Calculated properties

Within PBEsol, TaTiC (P31m) (remark: without LO-TO splitting) is found to have a highest zone-center phonon of 672 cm-1.
Within HSE06, Heusler MnCo2Sn (biaxial ε_∥ = -1.5%, (001) plane) (remark: doubtful; without LO-TO splitting) is found to have a highest zone-center phonon of 231 cm-1.
Within MACE-MPA-0 (machine-learned potential), NbNiSi (P4/nmm) (remark: without LO-TO splitting) is found to have a highest zone-center phonon of 382 cm-1.
Within PET-OMAD-S (machine-learned potential), Ga4PAs2Bi (Amm2) (remark: without LO-TO splitting) is found to have a highest zone-center phonon of 317 cm-1.
Within PBEsol, L12 Ni3Fe (-1% strain applied along the [110] axis) (remark: without LO-TO splitting) is found to have a highest zone-center phonon of 295 cm-1.
Within SevenNet-0 (machine-learned potential), BaLaNi2Bi2 (P-3m1) (remark: without LO-TO splitting) is found to have a highest zone-center phonon of 133 cm-1.
BiGaF6 (R-3) (biaxial ε_∥ = +1%, (11-20) plane) was studied in PET-OMAD-S (machine-learned potential) (remark: without LO-TO splitting), where its highest zone-center phonon equals 576 cm-1.
Within r2SCAN, SrB2O4 (Cccm) (remark: without LO-TO splitting) is found to have a highest zone-center phonon of 1240 cm-1.
Within PBEsol, scheelite-type LuVO4 (pressurized to 10 GPa) (remark: without LO-TO splitting) is found to have a highest zone-center phonon of 857 cm-1. Measurements on LuVO4 (I41/a) at ambient pressure find a highest zone-centre phonon of 830 cm⁻¹ (Raman).
ZrAgGa2 (P4/mmm) (at 3 GPa) was studied in r2SCAN (remark: without LO-TO splitting), where its highest zone-center phonon equals 232 cm-1.
MgTlBiCl6 (P312) (biaxial ε_∥ = -1.2%, (11-20) plane) was studied in PBEsol (remark: without LO-TO splitting), where its highest zone-center phonon equals 273 cm-1.
Sc4Zr2Al2ON (I4/mmm) was studied in r2SCAN (remark: without LO-TO splitting), where its highest zone-center phonon equals 557 cm-1.
Within r2SCAN, cubic Laves phase LaIr2 (at the lattice parameters of NdIr2) (remark: without LO-TO splitting) is found to have a highest zone-center phonon of 210 cm-1.
open-framework Si (Si24) (+0.8% strain applied along the [010] axis) was studied in LDA (remark: without LO-TO splitting), where its highest zone-center phonon equals 528 cm-1. When unstrained Si (Fd-3m) is measured, the highest zone-centre phonon is 520.9 cm⁻¹ (Raman).
CSi9 (I-4) was studied in PET-OMAD-S (machine-learned potential) (remark: without LO-TO splitting), where its highest zone-center phonon equals 684 cm-1.
Within HISS+SOC, CsBrF6 (R-3m) (remark: without LO-TO splitting) is found to have a highest zone-center phonon of 621 cm-1. Measurements on CsBrF6 (R-3) find a highest zone-centre phonon of 562 cm⁻¹ (powder, Raman).
Within HSE06, BaSnF6 (Fm-3m) (biaxial ε_∥ = +0.8%, (001) plane) (remark: without LO-TO splitting) is found to have a highest zone-center phonon of 597 cm-1.
Within HSE06, MgRuPdIn (F-43m) (biaxial ε_∥ = -1.6%, (111) plane) (remark: without LO-TO splitting) is found to have a highest zone-center phonon of 296 cm-1.
Within r2SCAN, TiAl2 (Cmmm) (+4.5% shear strain between [100] and [001]) (remark: without LO-TO splitting) is found to have a highest zone-center phonon of 383 cm-1.
LiAu2Si (Fm-3m) was studied in HSE06 (remark: without LO-TO splitting), where its highest zone-center phonon equals 358 cm-1.
Zn3SnS4 (I-42m) was studied in PBEsol (remark: without LO-TO splitting), where its highest zone-center phonon equals 306 cm-1.
Within PET-MAD-S 1.6 (machine-learned potential), BaSrCuAs2 (Cmc2_1) (shear strain of +1.5% between the [001] and [010] directions) (remark: doubtful: it relaxed to a cell whose proportions differ from the given one's by over 8%; without LO-TO splitting) is found to have a highest zone-center phonon of 215 cm-1.
InAl2P3 (I-4m2) (+3% strain applied along the [001] axis) was studied in r2SCAN (remark: without LO-TO splitting), where its highest zone-center phonon equals 442 cm-1.
Within MACE-MPA-0 (machine-learned potential), MgBi2ZrO6 (R-3) (remark: without LO-TO splitting) is found to have a highest zone-center phonon of 643 cm-1.